First-principles data

formula  symmetry  case  method  remark  result  measured
UFeS3  Cmcm  +0.8% uniaxial strain along [001]  DFT-LDA  -  magnetic moment 0.40 Bohr magnetons per atom  -
Pt2Pd8MgInGe2  I4/mmm  ε_biax = +3.6% in the (001) plane  DFT (r2SCAN)  -  density of states within about 0.4 eV of the Fermi energy 0.508 states/eV per atom; total energy per atom referenced to zero strain 18.70 meV atom⁻¹; ⟨σ_∥⟩ (tension positive) 5.243 GPa  -
α-V2O5  Pmmn  -  DFT-LDA  -  calculated direct band gap 1.913 eV  smallest direct gap 2.3 eV (powder, diffuse reflectance)
PtCu2Al3  P-3m1  -  RPA@r2SCAN  -  E_form -0.50 eV per atom  -
TlF  Fm-3m  -  DFT-LDA  -  calculated electronic band gap 1.49 eV  -
GaAl4N2P3  I-4m2  -0.5% uniaxial strain parallel to [001]  DFT (r2SCAN)  -  total energy per atom referenced to zero strain 0.124 meV atom⁻¹; applied uniaxial stress (σ > 0 for tension) -0.459 GPa  -
Ta3ZnN  Cmcm  -  HISS  -  calculated electronic band gap 0.00 eV  -
VNi2Sn  P21/m  -  DFT (PBEsol)  -  calculated electronic band gap 0.00 eV  -
Ti4RuAlC2  P-6m2  -  DFT (PBEsol)  -  mean atomic volume 12.9 A^3/atom  -
rocksalt CoN  -  -  DFT (r2SCAN)  -  density of states within about 0.4 eV of the Fermi energy 0.926 states/eV per atom  -
Cs2PtF6  P-3m1  strained +0.75% in shear between [1-100] and [11-20]  CHGNet 0.3.0 (machine-learned potential)  -  total energy per atom referenced to zero strain 0.031 meV atom⁻¹; shear component of the stress tensor 0.064 GPa  -
Pd3Sn4  C2/m  -  SevenNet-0 (machine-learned potential)  -  E_form -0.48 eV per atom  -
Ra2LaOsO6  Fm-3m  ε_biax = +1% in the (001) plane  DFT (PBEsol)  -  density of states within about 0.2 eV of the Fermi energy 0.246 states/eV per atom; spin polarisation in the vicinity of the Fermi level 51.44 %; maximum site-projected spin moment 1.891 μB; total energy per atom referenced to zero strain 2.555 meV atom⁻¹; ⟨σ_∥⟩ (tension positive) 2.820 GPa  -
Ti10ON  P-1  -1% uniaxial strain parallel to [001]  DFT (r2SCAN)  -  longest Ti bond length in the first coordination shell 2.093 Å; average transverse strain 0.308 %  -
Mn2FeSn  P4/mmm  on the lattice of Mn2FeGe  DFT-LDA  -  magnetic moment 1.33 Bohr magnetons per atom  unstrained Mn2FeSn (alloy, P63/mmc): saturation moment per atom 1.045 μB (5 K, neutron powder diffraction)
C22H19NOSe  P1  -  r2SCAN+D3(BJ)  -  mean atomic volume 10.0 A^3/atom  volume 10.32 Å³/atom (100 K, diffraction)
MnPd4  P-1  +0.5% uniaxial strain parallel to [010]  PET-OMat-S (machine-learned potential)  -  mean atomic volume 15.2 A^3/atom  -
FrAg2CuTe2  C2/m  fixed FrAg2CuSe2 cell  DFT (PBEsol)  -  G_Hill 9.62 GPa; Young's modulus (Voigt–Reuss–Hill average) 25.00 GPa; Poisson's ratio (Voigt–Reuss–Hill average) 0.300; longitudinal sound velocity v_l (polycrystalline) 2.267 km/s; isotropic aggregate V_S 1.212 km/s  -
Ti2W5  C2/m  -  EAM (force field)  -  wavenumber of the lowest-lying optical phonon at the Brillouin zone centre (negative if imaginary) 108.8 1/cm  -
Ag2CuAu2  I4mm  -  r2SCAN+rVV10  doubtful  density of states within about 0.2 eV of the Fermi energy 0.245 states/eV per atom  -
Ti2W3O12  Pbcn  -  DFT (r2SCAN)  -  density of states within about 0.4 eV of the Fermi energy 0.274 states/eV per atom; spin polarisation in the vicinity of the Fermi level 84.96 %; maximum site-projected spin moment 0.601 μB  -
Cs2AlH5  P4/mmm  -  DFT (PBEsol)  -  electron effective mass m* 0.51 m_e  -
SnMg2F6  P-62m  -1% uniaxial strain parallel to [0001]  GLLB-SC  -  calculated direct band gap 6.705 eV  -
Cd2Mn2SSe3  P1  +1.2% uniaxial strain parallel to [001]  AK13  -  electron effective mass m* 0.38 m_e  -